Simulation summary

## wurtzite AlAs
DFT-HSE06 results
computed electronic band gap: 2.38 eV
observed: AlAs (F-43m): band gap 2.16 eV

## LaHF (F-43m, cubic), P = 12 GPa
DFT-r2SCAN results
lowest zone-center optical phonon frequency (negative if imaginary): 317.2 cm⁻¹

## TiCuNi2 (R3m, rhombohedral)
DFT-PBEsol results
density of states N(E) averaged over approximately EF ± 0.2 eV: 1.288 states/eV per atom
spin polarisation near the Fermi level: -25.89 %
largest local spin magnetic moment μ_spin: 0.340 μ_B
intraband plasma frequency ωp (isotropic average): 4.546 eV
ωp (basal plane): 4.983 eV
intraband plasma frequency ωp (E ∥ c): 3.514 eV

## ZrNb5N6 (R32, rhombohedral), +3% (10-10) biaxial strain
PET-MAD-S 1.6 (machine-learned potential) results
ΔE vs. the undeformed cell: 32.59 meV atom⁻¹
mean in-plane normal stress in the tension-positive convention: 15.91 GPa

## La2MnHfO6 (P4/mmm, tetragonal)
DFT-PBEsol results
unit cell dimension a: 3.999 Å
cell parameter along the c axis: 7.896 Å
calculated density: 7.987 g/cm^3
nearest-neighbor distance averaged over all atoms: 2.099 Å
shortest Hf–neighbor distance in the first coordination shell: 1.999 Å
longest Hf bond length in the first coordination shell: 2.040 Å

## LiH2N (P-42_1m, tetragonal)
DFT (LDA) results
remark: doubtful: it includes the strain energy of another functional's geometry
energy relative to the I-4 phase: 8.65 meV atom⁻¹

## AgCo7O8 (R-3m, rhombohedral)
DFT-PBE results
largest local spin magnetic moment μ_spin: 2.445 μ_B

## Sb4NBr (P3m1)
rev-vdW-DF2 results
density of states N(E) averaged over approximately EF ± 0.4 eV: 0.367 states/eV per atom

## YAlInN3 (P3m1, trigonal)
r2SCAN+rVV10 results
remark: without LO-TO splitting
highest phonon wavenumber at q = 0 (without LO–TO splitting): 654 cm⁻¹

## monoclinic NaOH, ε_biax = +2% in the (001) plane, all other strains zero
DFT-PBEsol results
average electron effective mass: 0.46 m_e

## HfSiO4 (P-6m2, hexagonal), -1.5% (0001) biaxial strain
r2SCAN+rVV10 results
mh* (harmonic average over directions): 1.931 m_e
ΔE vs. the undeformed cell: 4.908 meV atom⁻¹
mean in-plane normal stress in the tension-positive convention: -2.127 GPa

## InN
DFT-PBE results
remark: doubtful
elastic constant C44: 46.29 GPa
isotropic Poisson ratio (VRH): 0.313
HV (empirical estimate): 7.889 GPa
longitudinal sound velocity vl (polycrystalline): 5.357 km/s
isotropic aggregate VS: 2.794 km/s
Debye temperature derived from elastic moduli: 369.5 K
observed: nanoindentation hardness 8.8 GPa (295 K, nanoindentation on the basal faces), Debye temperature 674 K (300 K); InN (P63mc): C44 55 GPa (film, grazing-incidence inelastic x-ray scattering)

## Bi2SeTe2 (R3m)
MACE-MPA-0+D3(BJ) (machine-learned potential) results
arithmetic mean of the Voigt and Reuss shear moduli: 16.64 GPa
VRH Young's modulus: 43.01 GPa
elastic constant C11: 67.74 GPa
elastic constant C12: 24.71 GPa
elastic constant C13: 24.70 GPa
elastic constant C33: 38.61 GPa

## Cd5ZnS6 (P3m1, trigonal), -1% (0001) biaxial strain
CHGNet 0.3.0 (machine-learned potential) results
cell volume per atom: 25.1 Å^3/atom

## MoWS4 (P-6m2, hexagonal), -0.5% (0001) biaxial strain
GFN1-xTB (tight binding) results
remark: doubtful: it relaxed to a cell whose proportions differ from the given one's by over 8%; without LO-TO splitting
highest phonon wavenumber at q = 0 (without LO–TO splitting): 448 cm⁻¹

## SnTiS4 (P-3m1, trigonal)
HSEsol results
computed min. direct gap: 1.277 eV

## CdNi2Br6, nanosheet, uniaxially strained in-plane by +2%, normal to a shortest lattice vector
DFT-PBEsol results
unit cell dimension a: 3.683 Å
unit cell dimension b: 19.91 Å
nearest-neighbor distance averaged over all atoms: 2.543 Å
out-of-plane distance between the outermost atoms: 3.024 Å
shortest Br–neighbor distance in the first coordination shell: 2.505 Å
longest Br bond length in the first coordination shell: 2.794 Å

## Sn2SiGe3 (Imm2, orthorhombic)
DFT-PBEsol results
density of states N(E) averaged over approximately EF ± 0.2 eV: 0.059 states/eV per atom

## Al2PAs (R3m), at 0.5 GPa
DFT-PBE results
volume change: -0.659 %

## chalcopyrite LiInS2
revPBE results
cell volume per atom: 24.0 Å^3/atom
observed: LiInS2 (Pna21): volume 22.43 Å³/atom (diffraction)

## FeCo6 (Cmcm, orthorhombic)
SevenNet-l3i5 (machine-learned potential) results
ΔEf: 0.09 eV per atom

## Cs2Al2V2O9 (P-1, triclinic)
PBE+U results
unit cell dimension a: 5.340 Å
unit cell dimension b: 7.722 Å
cell parameter along the c axis: 8.148 Å

## Ta5V5N12 (P321, trigonal)
WC results
remark: doubtful: it includes the strain energy of another functional's geometry
ΔEf: -1.46 eV per atom

## HfO2 (Pca2_1, orthorhombic)
DFT-PBE results
K0: 197 GPa
observed: HfO2 (PbCl2 type, Pnma): bulk modulus 340 GPa

## Mo4S3Se5 (P3m1), P3m1 order with 15% unlike pairs
GFN1-xTB (tight binding) results
remark: doubtful: it relaxed to a cell whose proportions differ from the given one's by over 8%
cell volume per atom: 19.4 Å^3/atom

## Al3PAs2 (P3m1, trigonal)
PET-OMat-S+D3(BJ) (machine-learned potential) results
cell volume per atom: 21.9 Å^3/atom

## LaNiCoGe2 (I-4m2, tetragonal)
RPBE results
net magnetization: 0.28 μB/atom

## Mg4ZnO5 (I4/m, tetragonal)
DFT-PBE results
ΔEf: -2.45 eV per atom

## NaLaTi2O6 (Fm-3m, cubic), P = 1.5 GPa
DFT-r2SCAN results
unit cell dimension a: 7.730 Å
calculated density: 5.084 g/cm^3
nearest-neighbor distance averaged over all atoms: 2.093 Å
shortest O–neighbor distance in the first coordination shell: 1.933 Å
longest O bond length in the first coordination shell: 1.933 Å
volume change: -0.743 %

## In2SeS (P-6m2)
PET-MAD-S 1.6+D3(BJ) (machine-learned potential) results
cell volume per atom: 27.7 Å^3/atom

## Pb2HfSnO6 (P4/mmm, tetragonal), P = 2.5 GPa
HSE06@PBE results
computed electronic band gap: 3.61 eV

## YGaAl2N4 (Cm, monoclinic), in the InGaAl2N4 lattice
DFT-PBEsol results
computed electronic band gap: 2.32 eV